Calculated properties

* Ti3Ir [P4/mmm]: GAM volume 15.6 Å³/atom; vs experiment: Ti3Ir (Pm-3n): volume = 15.64 Å³/atom (diffraction)
* hexagonal Zn3Nb4 [#191]: r2SCAN+rVV10 volume 15.9 Å³/atom
* Ac2S2Te [P-3m1]: SOGGA volume 31.6 Å³/atom
* orthorhombic ordered In0.8Ga0.2P0.6As0.4 [#44]: PET-OMat-S (machine-learned potential) volume 26.4 Å³/atom
* tetragonal Cr4Mo2NbZrC4 [#107], pressure: 5 GPa: DFT (PBEsol) volume 11.1 Å³/atom
* rhombohedral Al2Ga4PSb5 [#146]: DFT (PBEsol) volume 27.2 Å³/atom
* Sc2RuAu [Fm-3m]: OFR2 volume 17.4 Å³/atom
* orthorhombic In2GeS [#25]: DFT (r2SCAN) volume 27.8 Å³/atom
* tetragonal GaV4Si [#123]: DFT (r2SCAN) volume 13.3 Å³/atom
* orthorhombic Al8NiTa2Ti [#25]: DFT (PBEsol) volume 15.1 Å³/atom
* triclinic C38H40Cl6N6O2S2 [#2], pressure: 2 GPa: rVV10 volume 9.5 Å³/atom; vs experiment: C38H40Cl6N6O2S2 (P-1) at ambient pressure: volume = 11.05 Å³/atom (173 K, diffraction)
* tetragonal SnGaYSi [#123], +1% (110) biaxial strain: hybrid DFT (HSE06) volume 21.4 Å³/atom
* rhombohedral BiLuBa2O6 [#148]: PBEsol+D3(BJ) volume 15.2 Å³/atom
* tetragonal Ag5ZrSc4 [#123]: DFT (PBEsol) volume 19.4 Å³/atom
* tetragonal PdPt2Ni2Ru [#99]: DFT (PBEsol) volume 13.2 Å³/atom
* Ta2MoO8 [Cmm2], +0.8% biaxial strain in the (100) plane: SevenNet-l3i5 (machine-learned potential) volume 14.4 Å³/atom
* orthorhombic SiCoGe [#62], uniaxial [010] strain of +2%: PET-OMat-S (machine-learned potential) volume 14.5 Å³/atom
* rhombohedral SnIn2Pt4Ca [#166]: DFT (PBEsol) volume 18.3 Å³/atom
* monoclinic NbTa3O5 [#8]: DFT (r2SCAN) volume 11.8 Å³/atom
* monoclinic NiAuS2 [#13]: DFT (r2SCAN) volume 16.9 Å³/atom
* orthorhombic ordered Hg0.25Zn0.75Se0.25Te0.75 [#38]: Stillinger-Weber (force field) volume 28.1 Å³/atom
* 2H-barium nickel trioxide [#194], -2% (0001) biaxial strain: DFT (r2SCAN) volume 12.8 Å³/atom; vs experiment: unstrained BaNiO3 (P63/mmc): volume = 13.20 Å³/atom (diffraction)
* hexagonal Al2Ta [#181]: MACE-MPA-0 (machine-learned potential) volume 16.6 Å³/atom
* Ag2Cr2SnS6 [C2]: MACE-MPA-0 (machine-learned potential) volume 22.6 Å³/atom